Computed values

1. trigonal gallium aluminum antimonide Ga$_2$AlSb$_3$ (space group P3m1, no. 156): PBE theoretical E$_g$ (direct) 0.283 eV
2. trigonal indium gallium arsenide In$_2$GaAs$_3$ (space group P3m1, no. 156): HSE06 theoretical E$_g$ (direct) 0.392 eV
3. monoclinic Cd1 O7 Si2 Sn1 (space group C2, no. 5): GW (G₀W₀@PBEsol) theoretical E$_g$ (direct) 4.874 eV
4. hexagonal N8 Si3 Zr3 (space group P$\bar{6}$, no. 174): HSE06 theoretical E$_g$ (direct) 3.274 eV
5. tetragonal As2 Ga3 N1 (space group I$\bar{4}$m2, no. 119): HSEsol theoretical E$_g$ (direct) 0.174 eV
6. In2PAs (space group P3m1): B3LYP theoretical E$_g$ (direct) 0.762 eV
7. Ge1 S1 Se1, isolated sheet, uniaxially strained in-plane by +2.4%, normal to a shortest lattice vector: HSE06 (remark: doubtful: the result may owe much to the strain of another method's geometry) theoretical E$_g$ (direct) 1.346 eV
8. monoclinic gallium aluminum oxide GaAlO$_3$ (space group Cm, no. 8): PBEsol theoretical E$_g$ (direct) 3.260 eV [observed: GaAlO3 (alloy, R-3c): band gap = 6.45 eV (film, XPS energy-loss onset)]
9. Pb2SSe (space group R-3m): GW (G₀W₀@PBE) theoretical E$_g$ (direct) 0.826 eV [observed: PbS0.5Se0.5 (alloy, Fm-3m): band gap = 0.33 eV (300 K)]
10. Na2ZnO2 (space group P21/c): HSE06 theoretical E$_g$ (direct) 2.938 eV
11. trigonal hafnium zirconium selenide Hf$_2$ZrSe$_6$ (space group P$\bar{3}$m1, no. 164): HSE06 theoretical E$_g$ (direct) 1.715 eV
12. Zn4SSeTe2 (space group Pm): GLLB-SC theoretical E$_g$ (direct) 0.887 eV
13. CsAuBr2Cl (space group Cm): HSEsol (remark: doubtful: the step to a band edge, which was taken from another method's bands, may not hold here) theoretical E$_g$ (direct) 0.683 eV
14. Sc2LuAlO6 (space group P-6m2): PBEsol theoretical E$_g$ (direct) 3.535 eV
15. cubic sodium tantalum niobium oxide Na$_2$TaNbO$_6$ (space group Fm$\bar{3}$m, no. 225), -1% [110] uniaxial strain: HSE06@PBE theoretical E$_g$ (direct) 3.783 eV
16. In5GaP6 (space group P3m1): HSE06@PBE theoretical E$_g$ (direct) 1.224 eV
17. Bi1 Sb1 Se1 Te2, isolated sheet, in-plane ε$_{xx}$ = ε$_{yy}$ = -1%: HSEsol theoretical E$_g$ (direct) 1.457 eV
18. S1 Se1 W1, isolated sheet, uniaxial Δa/a$_0$ = +1.5%, with a the shortest lattice vector: HSE06 theoretical E$_g$ (direct) 2.243 eV
19. Mo1 S1 Se1, isolated sheet: GFN1-xTB (tight binding) theoretical E$_g$ (direct) 1.377 eV
20. monoclinic Cd3 S1 Te2 (space group Cm, no. 8), (001) plane strained biaxially by +2.4%: HSE06@PBE theoretical E$_g$ (direct) 0.807 eV
21. monoclinic indium gallium aluminum arsenide InGa$_2$Al$_2$As$_5$ (space group Cm, no. 8), +2% [010] uniaxial strain, lateral dimensions fixed: PBE theoretical E$_g$ (direct) 0.422 eV
22. SnS2 (space group Ibam): PBEsol0 theoretical E$_g$ (direct) 3.667 eV [observed: SnS2 (CdI2 type, P-3m1): smallest direct gap = 2.88 eV (single crystal, forbidden direct transitions, optical absorption)]
23. trigonal magnesium cadmium zinc selenide Mg$_2$CdZn$_3$Se$_6$ (space group P3m1, no. 156), +1% biaxial strain in (11$\bar{2}$0), no Poisson relaxation: WC theoretical E$_g$ (direct) 1.072 eV
24. SnSi5C6 (space group P3m1), at 15 GPa: HSE06@PBE theoretical E$_g$ (direct) 3.470 eV
25. orthorhombic titanium zirconium oxide TiZr$_2$O$_6$ (space group Immm, no. 71), P = 1.5 GPa: r2SCANh theoretical E$_g$ (direct) 3.017 eV
26. rhombohedral cadmium magnesium sulfide CdMgS$_2$ (space group R3m, no. 160): GLLB-SC theoretical E$_g$ (direct) 3.503 eV
27. orthorhombic magnesium cadmium fluoride Mg$_3$CdF$_8$ (space group Pmmm, no. 47), at the lattice parameters of Mg$_3$ZnF$_8$: HSE06@PBE theoretical E$_g$ (direct) 7.574 eV
28. Hf2SrBaO6 (space group Fm-3m, no. 225), (001) in-plane biaxial strain of -2.4%: HSE06@PBE theoretical E$_g$ (direct) 5.412 eV
29. Ge1 Sb2 Se2 Te2, isolated sheet, uniaxially strained in-plane by -1%, normal to a shortest lattice vector: HSE06@PBE theoretical E$_g$ (direct) 1.036 eV
30. rhombohedral lithium vanadium fluoride LiVF$_3$ (space group R$\bar{3}$, no. 148), -4.5% biaxial strain in (0001), no Poisson relaxation: WC theoretical E$_g$ (direct) 2.176 eV
31. In2Ga3AlP6 (space group P3m1): r2SCANh theoretical E$_g$ (direct) 1.857 eV
32. Li2Zn2PAs (space group R3m): LDA theoretical E$_g$ (direct) 0.736 eV